Simulation summary

At the hybrid DFT (HSE06) level, Cs<sub>2</sub>P<sub>2</sub>SO<sub>5</sub> in Imm2 (ε<sub>biax</sub> = -1% in the (001) plane) shows a calculated band gap of 5.58 eV.
At the DFT (LDA) level, 4H-stannic sulfide (+1.8% shear deformation between [0001] and [1-100]) shows a calculated band gap of 1.23 eV. Experiment gives unstrained SnS2 (4-layer polytype, P63mc) a band gap of 2.22 eV (optical absorption).